Computed values

Q: What does rev-vdW-DF2 give for GeSi4C2 (space group R3m) (biaxial ε∥ = +0.5%, (0001) plane)?
A: The computed energy band gap is 0.00 eV.

Q: What does r2SCAN meta-GGA give for W3Ta2N5 (space group Amm2) (biaxial ε∥ = -1%, (001) plane)?
A: The computed energy band gap is 0.00 eV.

Q: What does PBE0@PBE give for AlB5N6 (space group P3m1) (biaxial ε∥ = -1.2%, (10-10) plane)?
A: The computed energy band gap is 5.48 eV.

Task: estimate the PBE0-1/3 result for C5H5NTe3 (space group P-1) (at 3 gigapascals) (remark: doubtful).
Answer: computed energy band gap 1.82 eV

Task: estimate the HSE06 hybrid DFT result for CoTaHfSi2 (space group I-4m2).
Answer: computed energy band gap 0.00 eV

Task: estimate the SCAN result for GaInS3 (space group P6_1).
Answer: computed energy band gap 2.60 eV
When it is measured, the band gap is 2.73 eV (imaging spectroscopic ellipsometry).

Q: What does HSE06 hybrid DFT give for Al (space group Fm-3m)?
A: The computed energy band gap is 0.00 eV.
Experimentally, Al (Fm-3m) has a band gap of 0 eV (a metal, no gap).

Q: What does revM06 give for HgLi2GeS3Se (space group Cm)?
A: The computed energy band gap is 4.12 eV.

Q: What does DFT (PBEsol) give for MoCo2 (space group I41/amd)?
A: The computed energy band gap is 0.00 eV.

Task: estimate the DFT-LDA result for VFe3 (space group Pm-3m) (remark: doubtful).
Answer: computed energy band gap 0.00 eV

Q: What does evGW@r²SCAN give for Cu2SiS2Te (space group Imm2)?
A: The computed energy band gap is 1.29 eV.

Task: estimate the BEEF-vdW result for Sn3S2SeTe3 (space group R3).
Answer: computed energy band gap 0.00 eV

Q: What does HISS give for LiNb13O33 (space group C2/m)?
A: The computed energy band gap is 3.95 eV.

Task: estimate the HSE06 hybrid DFT result for B4N3P (space group Amm2).
Answer: computed energy band gap 1.43 eV

Q: What does WC give for Y2CoWO6 (space group R-3) (remark: doubtful: the gap is so narrow that the bands may be crossed or inverted)?
A: The computed energy band gap is 0.11 eV.

Task: estimate the HSE06 hybrid DFT result for Mn6SiGeC2 (space group I-42m) (+3% biaxial strain in the (001) plane, other dimensions held) (remark: doubtful: it relaxed to a cell whose proportions differ from the given one's by over 8%).
Answer: computed energy band gap 0.00 eV